Zr₃VC₃N (R3m, #160) | PBEsol | volume per atom 11.5 Å³ per atom
Co₃Ni₂ (P4/mmm, #123) | PBEsol+SOC | calculated energy gap 0.00 eV
PdNi₂B (Cmcm, #63) | WC | D(E) averaged from about 0.2 eV below to about 0.2 eV above EF 0.642 states/eV per atom
ordered Mg₀.₂Zn₀.₈Se₀.₄Te₀.₆ (R3m, #160) | HSE06 | calculated energy gap 1.60 eV
YbMn₂Ge₂ (I4/mmm, #139) | SCAN+rVV10 (remark: not the ground state; 4f moments left out) | net magnetic moment μ 1.53 μB/atom
Ne (neon) (Im3̄m, #229), +3% (001) biaxial strain | PET-MAD-S 1.6+D3(BJ) (machine-learned potential) | volume per atom 17.1 Å³ per atom
PoBiBr (P3m1) | r²SCAN+D3(BJ) | unit-cell edge length a 4.346 Å | unit cell dimension c 6.569 Å | density 7.694 g cm⁻³ | average nearest-neighbor distance ⟨dNN⟩ 3.109 Å
A15 V₃Pd (Pm3̄n, #223), +1.2% shear, axes [110] and [001] | BEEF-vdW | D(E) averaged from about 0.2 eV below to about 0.2 eV above EF 1.646 states/eV per atom
Sr₄TiGeO₈ (Cmmm, #65) | MS0 (remark: doubtful) | harmonic average of the effective mass of holes over crystal directions 1.470 m₀
MgHg2Te3 (Cmc21) | r2SCAN | average electron effective mass 0.07 m₀
CaGa₄O₇ (C2/c, #15), +1% [010] uniaxial strain | GLLB-SC (remark: doubtful) | harmonic average of the effective mass of holes over crystal directions 2.115 m₀
ordered RuGe₀.₅Si₀.₅ (P2₁, #4) | HSE06@PBE | calculated energy gap 0.37 eV; vs lab value: RuGe0.5Si0.5 (alloy, P213): band gap = 0.2 eV (electrical transport)